NbBi2O6 (Pbca): calculated and measured properties

Volume: calculated: r2SCAN meta-GGA 13.66 Å³/atom; SevenNet-l3i5 (machine-learned potential) 14.42 Å³/atom; DFT (PBEsol) 13.47 Å³/atom; CHGNet 0.3.0 (machine-learned potential) 14.5 Å³/atom | lab: 13.63 Å³/atom (295 K, diffraction)